Computed values

PdAs2 (#205) / SevenNet-0 (machine-learned potential) / polycrystalline longitudinal sound velocity 4.148 km/s / polycrystalline shear wave velocity 1.319 km/s / Debye temperature from elastic constants 168.0 K
ordered Zr0.25Ti0.75O2 (#8), (100) biaxial strain, ε = +0.8% / HSEsol / calculated band gap 4.3 eV
BaPbFeBiO6 (#216), magnetic moments reversed on every other (001) plane / DFT (PBEsol) / a 8.203 Å / density 8.488 g cm⁻³ / average nearest-neighbor distance 2.123 Å
ZrGe2 (#63), +3.6% [100] uniaxial strain / DFT (PBEsol) / a 3.929 Å / unit-cell edge length b 14.74 Å / cell parameter along the c axis 3.729 Å / density 7.274 g cm⁻³ / average nearest-neighbor distance 2.694 Å / minimum first-shell distance around Zr 2.779 Å; vs observed: ZrGe2 (Cmcm): a = 3.789, b = 14.975, c = 3.761 Å (diffraction, on the paper's own axes)
WMoSi4 (P2), -1.6% biaxial strain in the (010) plane / SevenNet-0 (machine-learned potential) / V/N 13 Å3/atom
K6TaNbO16 (#5), (001) biaxial strain, ε = -3% / DFT (PBE) / longest Ta–X distance (X = first-shell neighbor) 2.072 Å / out-of-plane strain normal to (001) 3.008 %
CoCu (#156), (0001) biaxial strain, ε∥ = +1.5%, ε⊥ = 0 / optB88-vdW / total magnetic moment per atom 0.8 Bohr magnetons per atom
TiTaWMo (#35), (010) biaxial strain, ε∥ = +1.6%, ε⊥ = 0 / DFT (LDA) / density of states within about 0.2 eV of the Fermi energy 1.084 states/eV per atom / strain energy per atom 11.93 meV atom⁻¹ / average in-plane stress (tensile positive) 7.668 GPa
InBN2 (P3m1) / PBEsol+SOC / calculated Eg (direct) 0.291 eV
Co3Fe (P-3m1), on the lattice of Co3Al / DFT (PBEsol) / density of states within about 0.2 eV of the Fermi energy 1.277 states/eV per atom / average vF 2.277 10⁵ m/s / electron spin polarization in an energy window around EF -71.06 % / highest spin moment of any atom 2.507 μ_B
InS (#225) / PET-MAD-S 1.6 (machine-learned potential) / K0 54 GPa
PbMgSeTe (#156) / hybrid DFT (HSE06) / calculated Eg (direct) 2.000 eV
Lu2InGaO6 (#146) / DFT (PBE) / V/N 13 Å3/atom
RuPdGe2 (#4) / DFT (r2SCAN) (remark: doubtful) / density of states within about 0.2 eV of the Fermi energy 0.158 states/eV per atom
ZrSiSe4 (#115) / PET-OMat-S (machine-learned potential) / V/N 24 Å3/atom
ordered AlAs0.8Sb0.2 (#119), (001) biaxial strain, ε = -1% / DFT (PBEsol) / a 4.050 Å / cell parameter along the c axis 29.12 Å / density 3.869 g cm⁻³ / average nearest-neighbor distance 2.481 Å / minimum first-shell distance around Al 2.466 Å / longest Al–X distance (X = first-shell neighbor) 2.609 Å
Cd5HgS6 (#156), under +1.12% shear between [0001] and [11-20] / HSE06@PBE / calculated band gap 1.5 eV
Hg3AsSe4I, atomically thin sheet, isotropic in-plane strain of +1% / HSE06@PBE (remark: doubtful) / electron affinity 3.6 eV
ordered SnSe0.75S0.25 (#221) / DFT (r2SCAN) / K0 57 GPa
Y2Sc4GaN7 (R3m) / DFT (PBE) (remark: doubtful: the gap is so narrow that the bands may be inverted) / hole effective mass (harmonic mean over directions) 0.561 mₑ
Mg6InSn (#123) / SevenNet-0 (machine-learned potential) / V/N 23 Å3/atom
ScAg2 (#139), fixed ScCu2 cell / DFT (PBEsol) / density of states within about 0.2 eV of the Fermi energy 0.327 states/eV per atom / average vF 5.635 10⁵ m/s
rock-salt ScN (#225), fixed HfN cell / DFT (PBEsol) / Voigt-Reuss-Hill Poisson ratio ν_VRH 0.178 / polycrystalline longitudinal sound velocity 9.689 km/s / polycrystalline shear wave velocity 6.063 km/s / Debye temperature from elastic constants 882.3 K; vs observed: unstrained ScN (Fm-3m): Debye temperature = 721 K
wurtzite CdSe (P63mc), +0.5% uniaxial strain along [0001] / PBEsol+D3(BJ) / lowest optical phonon frequency at Γ (imaginary shown as negative) 25.55 1/cm